DFT results

1. AgCd5 [Cm]: DFT-r2SCAN E$_{form}$ -0.03 eV/atom
2. CaZrTi$_2$O$_7$ [P$\bar{1}$, no. 2]: DFT-HSE06 E$_{form}$ -3.36 eV/atom [experiment: CaZrTi2O7 (zirconolite, C2/c): formation enthalpy -3713.8 kJ/mol (298.15 K, oxide melt solution calorimetry)]
3. Sc4O [I41/amd]: r2SCAN+rVV10 E$_{form}$ -1.24 eV/atom
4. Ni$_5$SnAs$_2$ [I4/mmm, no. 139]: r2SCAN+rVV10 E$_{form}$ -0.14 eV/atom
5. AlVO$_4$ [Cmcm, no. 63]: DFT-r2SCAN E$_{form}$ -2.84 eV/atom
6. InAsTe3 [P21/m]: r2SCAN+rVV10 E$_{form}$ -0.19 eV/atom
7. PtB [R$\bar{3}$m, no. 166]: r2SCAN+D4 E$_{form}$ -0.20 eV/atom
8. Nd$_2$Si$_2$O$_7$ [C2/m, no. 12]: DFT-r2SCAN E$_{form}$ -3.40 eV/atom
9. Cu$_2$SiTe$_3$ [Cc, no. 9]: DFT-HSE06 E$_{form}$ -0.20 eV/atom
10. rhombohedral YOF [R$\bar{3}$m, no. 166]: DFT-r2SCAN E$_{form}$ -4.21 eV/atom [experiment: formation enthalpy -1235 kJ/mol (powder, 298 K, oxide melt drop solution calorimetry)]
11. CuAlSeS [Cc, no. 9]: DFT-r2SCAN E$_{form}$ -0.86 eV/atom
12. CaPd$_6$Sn$_4$ [R$\bar{3}$m, no. 166]: r2SCAN+rVV10 E$_{form}$ -0.56 eV/atom